monoclinic In4AlSb3P2 in Cm | BEEF-vdW | average volume per atom: 31 Å3/atom
NbIr in P4/mmm | HSE06 | average volume per atom: 16 Å3/atom; vs measured: volume = 15.68 Å³/atom (diffraction)
orthorhombic NbPt2 in Immm, uniaxial [010] strain of +3% | CHGNet 0.3.0 (machine-learned potential) | average volume per atom: 16 Å3/atom; vs measured: unstrained NbPt2 (Immm): volume = 15.60 Å³/atom (diffraction)
orthorhombic VClBr3 in Pmn2_1 | HSE06+D3(BJ) | average volume per atom: 32 Å3/atom
CSi3 in P-6m2, +2.25% biaxial strain in the (0001) plane | GFN1-xTB (tight binding) | average volume per atom: 17 Å3/atom
tetragonal Pd4Cu in I4/mmm | BEEF-vdW | average volume per atom: 15 Å3/atom
hexagonal TlGaSSe in P6_3mc | r2SCAN+D3(BJ) | average volume per atom: 26 Å3/atom
triclinic Ag2Au2Br3Cl5 in P1 | r2SCAN+D3(BJ) | average volume per atom: 26 Å3/atom
AgICl6 in Fm-3m | SevenNet-0 (machine-learned potential) | average volume per atom: 35 Å3/atom
cubic Sc4PSe3 in Pm-3m, under biaxial strain of -1% in the (111) plane | PBEsol | average volume per atom: 19 Å3/atom
monoclinic Sn3Pb2SeTe4 in C2/m | PBEsol | average volume per atom: 31 Å3/atom
orthorhombic Ca3Ag2 in Immm | AM05 | average volume per atom: 28 Å3/atom